DFT results

| compound | space group | system | experiment | method | remark | result |
|---|---|---|---|---|---|---|
| tetragonal Al₂Ga₂InSb₅ | I-4m2, tetragonal | - | - | r2SCAN+D3(BJ)-ATM+SOC | - | CBM effective mass 0.06 mₑ |
| monoclinic Al₄Ge₃P₄Si | Cm, monoclinic | - | - | DFT-HSE06 | - | calculated VBM–CBM gap 1.3 eV |
| Co2PtGa3 | P4/mmm | - | - | DFT-PBEsol | - | average DOS within approximately ±0.4 eV of the Fermi level 0.419 states/eV per atom; highest Γ-point phonon frequency of the simulation cell 277.1 1/cm |
| hexagonal LaLiO₂ | P6₃/mmc, hexagonal | - | - | DFT-PBEsol | without LO-TO splitting | highest-frequency Γ mode without LO–TO splitting 851 1/cm |
| orthorhombic AgAuCu₂ | Pmmm, orthorhombic | - | - | DFT-HSE06 | doubtful: the k-mesh, or the interpolation on it, may be too coarse | average DOS within approximately ±0.2 eV of the Fermi level 0.241 states/eV per atom; Fermi-surface average of vF 11.56 10⁵ m/s |
| monoclinic Br₃Cl₃Rb₂V₂ | Pm, monoclinic | - | - | WC | not the ground state; doubtful: it includes the strain energy of another functional's geometry | energy of mixing ΔE_mix (reference states: RbVBr₃ and RbVCl₃, both in space group P63/mmc) 11.32 meV per atom |
| tetragonal InRhZn₂ | I-4m2, tetragonal | - | - | HISS | - | average DOS within approximately ±0.2 eV of the Fermi level 0.219 states/eV per atom; Fermi-surface average of vF 9.368 10⁵ m/s |
| cubic CaF₆Th | Fm-3m, cubic | - | - | HISS | - | calculated direct gap Eg,dir 10.10 eV; mh* (harmonic average over directions) 1.793 mₑ; isotropic shear modulus μ (Hill approximation) 20.86 GPa; aggregate Young's modulus Y (VRH) 55.49 GPa; C11 142.7 GPa; C12 10.15 GPa |
| cubic AuPdSnZr | F-43m, cubic | - | - | DFT-r2SCAN | - | density 11.32 g/cc; nearest-neighbor distance averaged over all atoms 2.902 Å; unit cell dimension a 6.702 Å; ⟨d⟩ from the Au site to its 8 NNs 2.902 Å |
| trigonal zinc orthotitanate | P-3m1, trigonal | - | Zn2TiO4 (P4322): volume 10.81 Å³/atom (diffraction) | MACE-MPA-0 (machine-learned potential) | - | volume 12 Å³/atom |
| tetragonal Cu₂MgS₄Si | I-42m, tetragonal | biaxially strained by +0.75% in the (001) plane | - | DFT-PBEsol | - | static dielectric constant ε0 9 |
| hexagonal HfNi₆Ta | P-6m2, hexagonal | - | - | DFT-r2SCAN | - | ρph(300 K) in the ab plane 32.27 μΩ·cm; ρc (phonon-limited, 300 K) 15.83 μΩ·cm; electron-phonon coupling parameter 0.189; electronic MFP λe (T = 300 K) 11.65 nm |
| trigonal HfNb₂Te₆ | P-31m, trigonal | - | - | DFT (LDA) | - | volume 26 Å³/atom |
| monoclinic Br₃ClSn | Cc, monoclinic | - | - | r2SCAN+D3(BJ) | - | volume 31 Å³/atom |
| tetragonal AsLaRu₂Si | I4mm, tetragonal | at 2 GPa | - | DFT-HSE06 | - | average DOS within approximately ±0.2 eV of the Fermi level 0.325 states/eV per atom |
| rhombohedral Al₃NiW₂ | R-3m, rhombohedral | lattice fixed to that of Ta₂NiAl₃ | - | DFT-PBEsol | without LO-TO splitting | highest-frequency Γ mode without LO–TO splitting 558 1/cm |
| hexagonal Co₂In₃Nb₃ | P-62m, hexagonal | - | - | DFT (LDA) | - | total magnetic moment per atom 0.2 μB/atom |
| PbPo | F-43m | - | - | PBEsol+SOC | doubtful: the cell is unstable against strain in DFT | C11 23.47 GPa; C12 23.19 GPa; C44 -6.21 GPa |
| orthorhombic AlAsS₃Sc₃ | Immm, orthorhombic | - | - | PET-OMAD-S (machine-learned potential) | - | speed of sound (shear waves, polycrystal) 3.279 km/s; Debye temperature (elastic) 417.3 K |
| orthorhombic CdPt₂Zn | Pmmm, orthorhombic | - | - | HSEsol+SOC | - | average DOS within approximately ±0.2 eV of the Fermi level 0.181 states/eV per atom; Fermi-surface average of vF 11.86 10⁵ m/s |
| rhombohedral AlGeTe₂ | R-3m, rhombohedral | lattice fixed to that of InGeTe₂ | - | DFT-HSE06 | - | calculated VBM–CBM gap 0.0 eV |
| CdZnIn4O8 | R3m | +0.8% biaxial strain in the (0001) plane | - | r2SCAN+rVV10 | - | volume 13 Å³/atom |
| Sr2MgSb2 | Cmc21 | -1.6% uniaxial strain along [001] | - | DFT-r2SCAN | - | calculated direct gap Eg,dir 1.398 eV |
| orthorhombic B₂NbSc | Amm2, orthorhombic | - | - | DFT-r2SCAN | - | volume 12 Å³/atom |